crystal	space group	system	theory	remark	result	experiment
Na2CdBr4	Cmmm	-	DFT (LDA)	-	formation energy -1.52 eV per atom	-
Ti4P5	I4/m	-	DFT (r2SCAN)	-	D(E) averaged from about 0.4 eV below to about 0.4 eV above EF 0.392 states/eV per atom	-
TiPdNiSn	F-43m	point defect Ni_Pd^{0}, 32-atom cell	HISS	-	D(E) averaged from about 0.4 eV below to about 0.4 eV above EF 0.384 states/eV per atom	-
InAl4PSb4	I-4	(100) surface, 19.2 Å film	DFT (r2SCAN)	-	E_vac − E_VBM 5.19 eV	-
Cu3Nb2O8	P-1	-	DFT (PBEsol)	not the ground state	D(E) averaged from about 0.4 eV below to about 0.4 eV above EF 0.295 states/eV per atom; spin polarization near the Fermi level -8.61 %; largest local magnetic moment (spin contribution) 0.541 Bohr magnetons	ordered moment = 0.89 μB (triclinic, polar helicoidal magnetic phase, powder, for Cu, 1.6 K)
CrPS3Te	C2/m	sheet, 1 layer	DFT (r2SCAN)	-	magnetization M 0.50 μB/atom	-
W2Mo	I4/mmm	(110)-oriented surface, 11.1 Å film	DFT (r2SCAN)	-	D(E) averaged from about 0.2 eV below to about 0.2 eV above EF 0.708 states/eV per atom	-
rock-salt HfN	Fm-3m	point defect Au_Hf, 1 in 27	DFT (r2SCAN)	-	D(E) averaged from about 0.4 eV below to about 0.4 eV above EF 0.259 states/eV per atom	-
ordered Al0.5Ga0.5N	P3m1	point defect V_N^{0} (next to 1 Al and 3 Ga), 32-atom cell	DFT (PBEsol)	doubtful	net spin magnetic moment per cell 0.121 Bohr magnetons; largest local magnetic moment (spin contribution) 0.016 Bohr magnetons	-
LiRuO3	Pnma	(100)-oriented surface, 10.3 Å film	DFT (LDA)	-	D(E) averaged from about 0.2 eV below to about 0.2 eV above EF 0.625 states/eV per atom	-
In4PAs2Sb	P-4m2	point defect C_P, 1 in 4	hybrid DFT (HSE06)	doubtful: it includes the strain energy of another functional's geometry	substitution energy 3.71 eV	-
CdGePAs	Cc	-	hybrid DFT (HSE06)	-	closest atom–atom distance 2.343 Å	-
BaPd2Al3	P6/mmm	point defect Ni_Pd, 1 in 12	DFT (r2SCAN)	-	D(E) averaged from about 0.4 eV below to about 0.4 eV above EF 0.609 states/eV per atom	-
AgIn8	I4/mmm	(110) surface, 13.9 Å film	DFT (PBEsol)	-	D(E) averaged from about 0.2 eV below to about 0.2 eV above EF 0.425 states/eV per atom	-
Zn2ZrF8	C2/m	-	DFT (PBEsol)	-	static k value 10.7	-
ordered Hg0.375Zn0.625Te	Cm	point defect V_Zn^{0} (site 1 of 4), 32-atom cell, from the pure elements	PET-OMat-S+D3(BJ) (machine-learned potential)	-	formation enthalpy 1.64 eV	-
Ga2AlBAs4	Cm	(010) surface, 3.8 Å film	optPBE-vdW	doubtful: it includes the strain energy of another functional's geometry	surface formation energy 0.55 J m-2	-
In7P6As	R3m	-	DFT (r2SCAN)	-	a 4.196 Å; lattice constant c 71.96 Å	-
Mo3Re2S10	Cm	2D sheet, 2 layers	HSE06+D3(BJ)	-	computed min. direct gap 0.673 eV	-
Ti5Te4	I4/m	point defect Gd_Ti (12-fold site), 1 in 15	DFT (PBEsol)	-	a 10.23 Å; lattice constant c 3.631 Å; average distance from the dopant site to its 12 nearest neighbors 3.008 Å; ΔV/V (per-atom volumes) 2.179 %	-
CaPb3	Pm-3m	point defect V_Ca^{0}, 32-atom cell	LAK	doubtful	D(E) averaged from about 0.4 eV below to about 0.4 eV above EF 0.551 states/eV per atom	-
Ba3Zn2Sn2Pb2	Cm	-	BEEF-vdW	-	D(E) averaged from about 0.4 eV below to about 0.4 eV above EF 0.339 states/eV per atom	-
Lu4Te2SeS	P2/m	-	SOGGA	-	formation energy -1.47 eV per atom	-
ordered AlP0.2Sb0.8	R3m	(11-20)-oriented surface, 4.3 Å film	HISS	-	electron affinity (EA) 3.56 eV	-
V3PdCu	I4mm	-	hybrid DFT (HSE06)	-	D(E) averaged from about 0.2 eV below to about 0.2 eV above EF 0.542 states/eV per atom	-
Nb2W3Mo4	P-3m1	(11-20)-oriented surface, 4.5 Å film	HSEsol	-	computed bandgap 0.00 eV	-
CdS	R3m	(11-20) surface, 4.1 Å film	hybrid DFT (HSE06)	-	E_vac − E_VBM 6.65 eV	CdS (P63mc): ionisation energy = 7.26 eV (photoemission)
TaAu4	I4/mmm	-	r²SCAN+D3(BJ)-ATM	-	D(E) averaged from about 0.4 eV below to about 0.4 eV above EF 0.419 states/eV per atom	-
TiV2Se6	C2/m	-	DFT (LDA)	-	magnetization M 0.21 μB/atom	-
NiAu2	C2/m	(001)-oriented surface, 13.4 Å film	DFT (LDA)	doubtful: it includes the strain energy of another functional's geometry	surface formation energy 1.83 J m-2	-
L12 AuCu3	-	point defect Y_Au, 1 in 8	DFT (PBEsol)	doubtful	substitution energy 0.29 eV	-
hexagonal GeSb4Te7	-	point defect Sc_Sb (site 1 of 2), 1 in 12	hybrid DFT (HSE06)	-	computed widest DOS gap near the Fermi level EF 0.751 eV; computed energy gap between occupied and unoccupied states 0.751 eV	GeSb4Te7 (amorphous): optical gap = 0.5 eV (film, optical transmission)